SSr3Te2 (space group P-3m1) / LDA / formation energy: -1.94 eV per atom
Cu6NiPt (space group P4/mmm) / r2SCAN-L / formation energy: -0.06 eV per atom
Hg3Se2Te2Zn (space group Pmm2) / PET-OMat-S (machine-learned potential) (remark: without LO-TO splitting) / highest zone-center phonon: 169 cm⁻¹
Cu2LiSi (space group Fm-3m), at p = 20 GPa / PET-OMAD-S (machine-learned potential) / volume: 10.0 Å³ per atom; vs experiment: Cu2LiSi (Fm-3m) at ambient pressure: volume 12.04 Å³/atom (diffraction)
Al2O5Zr (space group Cmcm) / GW (G0W0@r2SCAN) / calculated band gap: 7.16 eV
ordered Sn0.25Si0.75 (space group P-6m2) / r2SCAN+rVV10 / density of states within about 0.2 eV of the Fermi level: 0.097 states/eV per atom
AgAs2BaZn (space group I-4m2) / MS-B86bl / formation energy: -0.55 eV per atom
CdSSe4Zn4 (space group I-4m2) / PET-OMAD-S+D3(BJ) (machine-learned potential) / volume: 22.0 Å³ per atom
chalcopyrite GeN2Zn, +1% (001) biaxial strain / N12 / calculated band gap: 1.93 eV; vs experiment: unstrained GeN2Zn (Pna21): band gap 3.42 eV (powder)
AuMnPt6 (space group Fm-3m) / PET-OMat-S (machine-learned potential) (remark: not the ground state) / lowest optical phonon at the zone centre (negative if imaginary): 70.02 cm⁻¹
FeRuSnZr (space group F-43m), +1.6% axial strain in the [110] direction / MACE-MPA-0 (machine-learned potential) / volume: 16.4 Å³ per atom
ordered Hf0.5Zr0.5Mn2 (space group F-43m), -1% axial strain in the [110] direction / PET-OMat-S (machine-learned potential) / lowest optical phonon at the zone centre (negative if imaginary): 131.7 cm⁻¹